Calculated properties

According to DFT (r2SCAN), the (110) surface of orthorhombic Ag2 Ge1 Hg1 S2 Se2 (Fmm2) (5.8-Å-thick slab) has a calculated smallest direct gap of 1.541 eV.

According to DFT (PBEsol), trigonal Pb2 S1 Sn1 Te2 (P$\bar{3}$m1) (remark: doubtful: the gap is so narrow that the bands may be crossed or inverted) has a calculated smallest direct gap of 0.234 eV.

According to HISS, the (11$\bar{2}$0) surface of trigonal Sn2 Sr1 Te3 (P$\bar{3}$m1) (9.0-Å-thick slab) has a calculated smallest direct gap of 2.002 eV.

According to OFR2, tetragonal La1 O4 Sb1 (I4$_1$/a) has a calculated smallest direct gap of 2.969 eV.

At the HSE12s level, the (010) surface of monoclinic Al1 O3 Sc1 (P2$_1$/m) (9.7-Å-thick slab) shows a calculated smallest direct gap of 5.266 eV.

According to HSEsol, the (001) surface of cubic Cd1 F6 Zr1 (Fm$\bar{3}$m) (4.2-Å-thick slab) has a calculated smallest direct gap of 6.558 eV.

At the DFT (r2SCAN) level, cubic Al1 Mn1 Pt1 Ti1 (F$\bar{4}$3m) shows a calculated smallest direct gap of 0.684 eV.

At the MVS level, tetragonal Bi1 Li1 Sr1 (P4/nmm) shows a calculated smallest direct gap of 1.306 eV.

At the PBE0@PBE level, the (010) surface of Ca2ZrSnS6 (P21/c) (14.0 Å film) shows a calculated smallest direct gap of 2.542 eV.

At the r²SCAN+rVV10 level, the (100) surface of tetragonal K1 Li1 S1 (P4/nmm) (4.3-Å-thick slab) shows a calculated smallest direct gap of 2.328 eV.

At the HSEsol level, the (100) surface of orthorhombic O4 Pt1 Sn1 (Cmmm) (9.8-Å-thick slab) shows a calculated smallest direct gap of 0.599 eV.

According to HSE06+D3, a 2D sheet of monoclinic S4 Sn1 Zr1 (Cm) (N = 2 layers) has a calculated smallest direct gap of 1.819 eV.

According to HISS, the (100) surface of orthorhombic Be1 S2 Zn1 (Pna2$_1$) (6.2-Å-thick slab) has a calculated smallest direct gap of 4.859 eV.

According to DFT (PBEsol), the (100) surface of orthorhombic Bi2 Se2 Te1 (Immm) (12.7-Å-thick slab) has a calculated smallest direct gap of 0.829 eV. In the lab, bulk Bi2 Se2 Te1 (alloy, R-3m) shows a band gap of 0.25 eV (ARPES at 10-80 K).

At the HLE16 level, CuIrS2 (C2/m) shows a calculated smallest direct gap of 1.109 eV.

According to hybrid DFT (HSE06), the (010) surface of monoclinic K2 Li2 S4 Th1 (C2/m) (4.1-Å-thick slab) has a calculated smallest direct gap of 3.655 eV.

At the sX-LDA level, a 2D sheet of rhombohedral Bi2 S2 Te1 (R3m) (1-layer) shows a calculated smallest direct gap of 1.454 eV.

According to GW (G₀W₀@r²SCAN), the (11$\bar{2}$0) surface of trigonal Ag2 Ca1 S2 (P$\bar{3}$m1) (4.1-Å-thick slab) has a calculated smallest direct gap of 3.085 eV.

According to r²SCAN+D3(BJ), InGeS3 (P-31m) has a calculated smallest direct gap of 2.175 eV.

At the hybrid DFT (HSE06) level, the (110) surface of Y2Sc2AlN5 (C2/m) (12.1 Å film) shows a calculated smallest direct gap of 1.419 eV.

At the hybrid DFT (HSE06) level, the (110) surface of monoclinic Mg2 O7 V2 (C2/m) (15.1-Å-thick slab) shows a calculated smallest direct gap of 4.501 eV.

According to evGW0@r²SCAN, LiO2Cl (P42/ncm) has a calculated smallest direct gap of 6.708 eV.

According to DFT-LDA, the (110) surface of tetragonal Al1 N1 (P4$_2$/mnm) (9.4-Å-thick slab) has a calculated smallest direct gap of 2.394 eV. Experimentally, Al1 N1 (F-43m) has a smallest direct gap of 5.93 eV (film, spectroscopic ellipsometry).

According to hybrid DFT (HSE06), the (001) surface of orthorhombic Bi1 In1 S3 (Pnma) (6.5-Å-thick slab) has a calculated smallest direct gap of 2.914 eV. When Bi1 In1 S3 (Pnma) is measured, the band gap is 1.3 eV (film, 500 nm, optical absorption).

At the DFT (r2SCAN) level, the (100) surface of tetragonal Cs1 F5 Pb2 (I4/mmm) (11.8-Å-thick slab) (remark: doubtful: the cell's symmetry or starting geometry may have kept it from a lower structure) shows a calculated smallest direct gap of 3.820 eV.

According to hybrid DFT (HSE06), the (11$\bar{2}$0) surface of trigonal ordered Cd$_{0.5}$Hg$_{0.5}$S (P3m1) (4.1-Å-thick slab) has a calculated smallest direct gap of 2.730 eV.

According to hybrid DFT (HSE06), the (010) surface of monoclinic Bi1 S1 Te1 (C2/m) (4.3-Å-thick slab) has a calculated smallest direct gap of 0.851 eV.

According to hybrid DFT (HSE06), the (010) surface of Pb5S2SeTe2 (C2/m) (4.4 Å film) has a calculated smallest direct gap of 1.957 eV.

According to rVV10, hexagonal Te2 W1 (P$\bar{6}$m2) has a calculated smallest direct gap of 0.917 eV.

According to r²SCAN+rVV10, rhombohedral Bi2 Ge1 Se4 (R$\bar{3}$m) has a calculated smallest direct gap of 0.670 eV.

According to HSE03+SOC, the (010) surface of orthorhombic Cs1 K1 Sn1 Zn1 (Ama2) (12.3-Å-thick slab) (remark: doubtful: the gap is so narrow that the bands may be crossed or inverted) has a calculated smallest direct gap of 0.072 eV.

At the BEEF-vdW level, the (100) surface of tetragonal Po3 Ra1 (P4/mbm) (12.3-Å-thick slab) shows a calculated smallest direct gap of 0.805 eV.